First-principles data

DFT (PBEsol) gives LuSbS in I4/mmm, tetragonal (remark: without LO-TO splitting) a highest-frequency Γ mode without LO–TO splitting of 281 cm-1. TM predicts that B5N2P2As in R3m (remark: doubtful: the gap is so narrow that the bands may be inverted) has a directionally averaged hole effective mass (harmonic mean) of 0.326 mₑ. DFT (PBEsol) gives MgCdSn₂O₆ in R3, rhombohedral a static k value of 13.3. DFT (r2SCAN) predicts that CuAlTe₂ in R3m, rhombohedral (uniaxial strain ∥ [11̄00]: +3%) has an a-axis length of 4.367 Å, a c of 20.70 Å, a calculated density of 5.150 g/cm^3, an average nearest-neighbour interatomic distance of 2.577 Å, a shortest bond length from Cu to its first coordination sphere of 2.554 Å and a longest Cu–X distance (X = first-shell neighbor) of 2.680 Å. In the lab, unstrained CuAlTe2 (chalcopyrite, I-42d) shows a density of 5.5 g/cm³. MS2 gives Nb₂Al₃ in Fdd2, orthorhombic a density of states within about 0.2 eV of the Fermi energy of 0.577 states/eV per atom. rMS-RPBEl predicts that ZrTiAs in I4/mmm, tetragonal (external pressure of 5 GPa) has a density of states within about 0.2 eV of the Fermi energy of 0.498 states/eV per atom. DFT (PBEsol) gives CrIr₅ in Cmmm, orthorhombic (with the lattice vectors of CrCu₅) a lowest zone-centre optic mode frequency (negative when imaginary) of 154.8 cm-1. hybrid DFT (HSE06) gives Hf₂RhAu₃ in P4mm, tetragonal (uniaxial strain ∥ [110]: +1%) a calculated energy band gap of 0.00 eV. DFT (LDA) gives TaSi in I41md a V/N of 16.3 Å3/atom. PET-OMat-S (machine-learned potential) gives TiAl3-type Pd₃In (external pressure of 7.5 GPa) a V/N of 15.7 Å3/atom. DFT (PBEsol) gives Na₂Pt₂P₂SO₇ in Cm, monoclinic (remark: doubtful: the cell and its end members may not have kept one structure) an enthalpy of mixing ΔH_mix from the I4/mcm end members NaPtPS₄ and NaPtPO₄ of 10.61 meV atom⁻¹. PET-MAD-S 1.6 (machine-learned potential) predicts that rock-salt CaTe has a V/N of 32.6 Å3/atom. Experiment gives it a volume of 31.93 Å³/atom (diffraction).